First-principles data

15R-SiC (R3m)
functional: mBJ
calculated Eg^dir − Eg (mBJ): 1.23 eV

BaSrAlNbO6(211) surface (F-43m)
functional: DFT (r2SCAN)
surface formation energy: 1.4 J/m2

PrCuO2 (P6_3/mmc)
functional: DFT (r2SCAN)
heat of formation: -2.4 eV atom⁻¹

CdI2-type GeI2 (P-3m1), (01-13) surface
functional: r2SCAN+rVV10
surface formation energy: 0.2 J/m2

In18RuMoReO36 (P3)
functional: DFT (r2SCAN)
remark: the magnetic order is undecided
maximum magnetic moment on an individual atom: 1.64 μB
μ_0M_s: 0.05 T
ferromagnetic stabilization energy relative to the lowest competing magnetic order: 0.0 meV per magnetic atom

Zr3NbMoMnGe3 (Pmn21)
functional: DFT (r2SCAN)
mean E_vac for a set of vacancies: 2.44 eV

ilmenite-type MgSnO3 (R-3)
functional: HSE06+D3
mean atomic volume: 11 Å^3/atom

rock-salt CrN (Fm-3m), (211) surface
functional: r2SCAN+rVV10
remark: may be polar
surface formation energy: 3.5 J/m2

calcite-type InBO3
functional: hybrid DFT (HSE06)
HSE06 Fermi surface complexity factor for electrons: 1
effective mass m* of electrons along the axis of smallest mass from the HSE06 hybrid functional: 0.40 m_e
HSE06 conduction-band effective mass in the heavy-mass direction: 0.64 m_e
assured electron complexity factor (HSE06): 1
assured DOS mass md* for electrons from HSE06: 0.46 m_e
smallest HSE06 direct gap between the first and second conduction bands near the band edge (up to 5 eV): 3.44 eV

In2Ge2S5 (Pna21)
functional: DFT (r2SCAN)
shear modulus: 12 GPa
Young's modulus: 31 GPa

telluropalladinite (Pd9Te4), (10-1)-oriented surface
functional: RPBE
surface formation energy: 0.5 J/m2

ordered BeSe0.5S0.5 (I-42d)
functional: HSE06 with spin-orbit coupling where it matters, averaged at 300 K, over all directions
direction-averaged hole mass from HSE06: 0.71 m_e

Mn2InSbO6 (R3)
functional: r2SCAN+U
maximum magnetic moment on an individual atom: 4.19 μB
μ_0M_s: 0.00 T
ferromagnetic stabilization energy relative to the lowest competing magnetic order: -18 meV per magnetic atom
expt.: Mn2InSbO6 (alloy, R3): ordered moment 3.2 μB (for Mn, 2 K, neutron powder diffraction)

Ta2NbOs2 (I4/mmm), (110) surface
functional: DFT (r2SCAN)
WF: 4.5 eV

Hf2BN(01-18) surface (R-3m)
functional: DFT (r2SCAN)
WF: 3.8 eV

Mg8Zn3GaSe12 (Cm)
functional: DFT (r2SCAN)
VB1–VB2 splitting at the VBM: 1.53 eV
minimum splitting between the top two valence bands near the VBM: 1.41 eV
abs(Ev↑ − Ev↓): 0.00 eV